At the DFT (PBEsol) level, In2BAlN4 (space group P3m1) shows a mass per unit volume of 5.691 g/cc, a mean nearest-neighbour (NN) spacing of 1.852 Å, a lattice parameter along the a axis of 3.219 Å, a c of 10.52 Å and an average distance from the B site to its 4 nearest neighbors of 1.812 Å. At the DFT (PBEsol) level, Ca3BiPO8 (space group No. 160) shows a mass per unit volume of 4.583 g/cc, a mean nearest-neighbour (NN) spacing of 1.873 Å, a lattice parameter along the a axis of 5.723 Å, a c of 18.71 Å and an average distance from the Bi site to its 4 nearest neighbors of 1.955 Å. According to DFT (PBE), ordered Hf0.25Zr0.75Se2 (space group No. 115) has a mass per unit volume of 6.205 g/cc, a mean nearest-neighbour (NN) spacing of 2.692 Å, a lattice parameter along the a axis of 4.640 Å, a c of 13.47 Å and an average distance from the Se site to its 2 nearest neighbors of 2.692 Å. At the DFT (PBE) level, fcc Ta shows a mass per unit volume of 15.95 g/cc, a mean nearest-neighbour (NN) spacing of 2.987 Å, a lattice parameter along the a axis of 4.224 Å and an average distance from the Ta site to its 12 nearest neighbors of 2.987 Å. In experiments on Ta (Im-3m), the density is 16.6 g/cm³ (bulk). According to DFT (PBEsol), SnGe2TiO8 (space group No. 35) has a mass per unit volume of 5.879 g/cc, a mean nearest-neighbour (NN) spacing of 1.914 Å, a lattice parameter along the a axis of 6.412 Å, a b of 6.456 Å, a c of 6.002 Å and an average distance from the Ti site to its 6 nearest neighbors of 1.960 Å. At the DFT (PBEsol) level, SrSi2-type BaSi2 shows a mass per unit volume of 4.342 g/cc, a mean nearest-neighbour (NN) spacing of 2.735 Å, a lattice parameter along the a axis of 6.664 Å and an average distance from the Ba site to its 8 nearest neighbors of 3.359 Å. Measurements on BaSi2 (P4132) find a = 6.715 Å (SrSi2 type). Measurements on BaSi2 (orthorhombic BaSi2 type, Pnma) find a density of 3.54 g/cm³. According to DFT (PBE), marcasite-type RuP2 (space group No. 58) has a mass per unit volume of 6.133 g/cc, a mean nearest-neighbour (NN) spacing of 2.286 Å, a lattice parameter along the a axis of 5.140 Å, a b of 5.922 Å, a c of 2.900 Å and an average distance from the P site to its 6 nearest neighbors of 2.530 Å. Experiment gives it a density of 6.256 g/cm³ (loellingite, 298 K) and a = 5.117, b = 5.891, c = 2.871 Å (diffraction, on the paper's own axes). At the DFT (PBE) level, MoW5 (space group No. 65) shows a mass per unit volume of 17.50 g/cc, a mean nearest-neighbour (NN) spacing of 2.751 Å, a lattice parameter along the a axis of 3.178 Å, a b of 13.49 Å, a c of 4.495 Å and an average distance from the Mo site to its 8 nearest neighbors of 2.752 Å.